When La4Al2O [I4/mmm] (on the lattice of La4In2O) is calculated with r²SCAN+D3(BJ)-ATM, the density of states N(E) averaged over approximately EF ± 0.2 eV is 0.632 states/eV per atom. We ran DSH on ordered ZnSe0.25Te0.5S0.25 [Cm] (+0.8% uniaxial strain along [001]) and found that its calculated bandgap energy is 2.1 eV. We ran HSE on WPd6Ga [P4/mmm] and found that its density of states N(E) averaged over approximately EF ± 0.2 eV is 0.366 states/eV per atom. When KNbS3 [Amm2] is calculated with r²SCAN (remark: doubtful: it relaxed to a cell whose proportions differ from the given one's by over 8%), the calculated bandgap energy is 0.9 eV. When Cd2AlIn3Se8 [R-3m] is calculated with GGA-PBEsol, the lowest ω_opt(Γ) (< 0 if imaginary) is 36.48 1/cm. When WV3S2Se6 [P3m1] (on the lattice of WMo3S2Se6) is calculated with DFT-LDA, the net spin moment is 0.1 μ_B/atom. When AgAlClBr3 [P1] is calculated with PET-MAD-S 1.6 (machine-learned potential) (remark: without LO-TO splitting), the ω_max(Γ) is 462 1/cm. We ran r²SCAN on Ti5MoSi2 [P-4m2] (remark: doubtful: it includes the strain energy of another functional's geometry) and found that its formation energy per atom is -0.5 eV per atom. When LaZn2 [Imma] is calculated with AM05, the density of states N(E) averaged over approximately EF ± 0.2 eV is 0.808 states/eV per atom. When Na5NpO6 [C2/m] (+1.5% biaxial strain in the (100) plane) is calculated with r²SCAN, the V/N is 13 Å³ per atom. Experimentally, unstrained Na5NpO6 (C2/m) has a volume of 13.07 Å³/atom (298 K, diffraction). We ran r²SCAN+D3(BJ) on C6H21BN3P [Cc] and found that its V/N is 8 Å³ per atom. Experiment gives it a volume of 8.66 Å³/atom (158 K, diffraction). We ran r²SCAN+D3(BJ) on CF2OS [P21/c] (-0.75% biaxial strain in the (010) plane) and found that its V/N is 15 Å³ per atom. We ran r²SCAN on ZrIr2Si2 [I4/mmm] and found that its V/N is 16 Å³ per atom. When Hf3Zr2TaN6 [P3m1] is calculated with r²SCAN, the density of states N(E) averaged over approximately EF ± 0.4 eV is 0.268 states/eV per atom, the G_VRH is 170.5 GPa, the E_Hill is 425.6 GPa, the elastic stiffness constant C11 is 549.9 GPa, the elastic stiffness constant C12 is 153.7 GPa and the elastic stiffness constant C13 is 139.6 GPa. We ran r²SCAN on Si5GeC4 [Imm2] (-1% uniaxial strain along [100]) and found that its density of states N(E) averaged over approximately EF ± 0.2 eV is 0.080 states/eV per atom, its strain energy Es is 1.061 meV/atom and its tension-positive uniaxial stress is -2.566 GPa. When IrAsTe [Pmn21] is calculated with vdW-DF2, the G_VRH is 59.34 GPa, the E_Hill is 147.2 GPa, the Hill-averaged Poisson ratio is 0.240, the isotropic aggregate VP is 4.311 km s⁻¹, the vt (polycrystal) is 2.521 km s⁻¹ and the elastic Debye temperature θD is 291.0 K. When C2H6Se6 [P21/c] (-1% uniaxial strain along [010]) is calculated with HSE06+D3, the V/N is 21 Å³ per atom. We ran optB86b-vdW on MoAu5 [Cmmm] (remark: not the ground state) and found that its density of states N(E) averaged over approximately EF ± 0.2 eV is 0.772 states/eV per atom, its spin polarization near the Fermi level is -13.38 % and its highest spin magnetic moment among all atomic sites is 1.714 μB. When SnZn5Se5Te [P3m1] is calculated with r²SCAN, the density of states N(E) averaged over approximately EF ± 0.4 eV is 0.191 states/eV per atom. We ran HISS on Co3PtNi2 [P3m1] and found that its calculated bandgap energy is 0.0 eV. When Ru3PtPdNi7 [Fmmm] is calculated with GGA-PBEsol, the calculated bandgap energy is 0.0 eV. When Sr3MoO6 [C2/m] (at 10 GPa) is calculated with GW (G0W0@r²SCAN), the calculated lowest direct bandgap is 4.308 eV and the median energy of optical excitations is 9.765 eV. We ran r²SCAN on SrAuO2 [C2/m] (-0.5% uniaxial strain along [010]) and found that its calculated lowest direct bandgap is 2.027 eV. We ran r²SCAN on CsReCl6 [R-3m] (at 2 GPa) and found that its net spin moment is 0.2 μ_B/atom.